Calculated properties

## zincblende CoO (F-43m, no. 216)
r2SCAN results
bulk modulus: 147 GPa
observed: CoO (Fm-3m): bulk modulus = 183.9 GPa (single crystal, 303 K, single-crystal elastic constants)

## delafossite CuFeO2
r2SCAN+U results
bulk modulus: 159 GPa
observed: bulk modulus = 148 GPa (powder, high-pressure X-ray diffraction)

## triclinic Nb1 O8 Ta2 (P-1, no. 2)
r2SCAN results
bulk modulus: 191 GPa

## tetragonal As4 Ge1 Hg1 In2 (I-42m, no. 121)
r2SCAN results
bulk modulus: 59 GPa

## YCu (Cmcm)
r2SCAN results
bulk modulus: 70 GPa
observed: YCu (Pm-3m): bulk modulus = 70.1 GPa (single crystal, from measured single-crystal elastic constants)

## Ti4Fe3Cu (Im-3m), no spin
r2SCAN results
bulk modulus: 191 GPa

## Mn2Si3O8 (P-4)
r2SCAN results
bulk modulus: 54 GPa

## orthorhombic Co1 Fe3 Ge4 La2 (C222, no. 21)
PBEsol results
bulk modulus: 124 GPa

## MnGaB (Cmcm)
r2SCAN results
bulk modulus: 118 GPa

## Ag2Se (C2/m)
r2SCAN results
bulk modulus: 22 GPa

## orthorhombic Cu2 Ga1 O4 (Imma, no. 74)
r2SCAN+U results
bulk modulus: 191 GPa

## Hf2O3 (P-4m2)
r2SCAN results
bulk modulus: 260 GPa

## orthorhombic Ni1 O4 S1 (Cmcm, no. 63)
r2SCAN+U results
bulk modulus: 94 GPa

## B3AsO6 (R3)
r2SCAN results
bulk modulus: 28 GPa

## W4Cr (R-3m)
r2SCAN results
bulk modulus: 306 GPa

## Y2GaP (Cmcm)
r2SCAN results
bulk modulus: 79 GPa

## tetragonal Mn3 O4 Zn1 (I-42m, no. 121)
r2SCAN results
bulk modulus: 127 GPa

## D019 Co3Pt (P63/mmc, no. 194)
r2SCAN results
bulk modulus: 229 GPa

## tetragonal Ga1 Ir2 Mn4 Ru1 (I-4m2, no. 119)
r2SCAN results
bulk modulus: 175 GPa

## Mg6Sb3P (Ia-3)
r2SCAN+rVV10 results
bulk modulus: 47 GPa

## tetragonal Ir2 O6 V1 (P42/mnm, no. 136)
r2SCAN results
bulk modulus: 283 GPa

## monoclinic Al2 Fe6 Nb1 Sc3 (Cm, no. 8)
PBEsol results
bulk modulus: 150 GPa

## cubic Bi2 Ir2 O7 (Fd-3m, no. 227)
r2SCAN results
bulk modulus: 205 GPa

## Ba2La3Ti2Nb2O15 (P-3c1)
r2SCAN results
bulk modulus: 135 GPa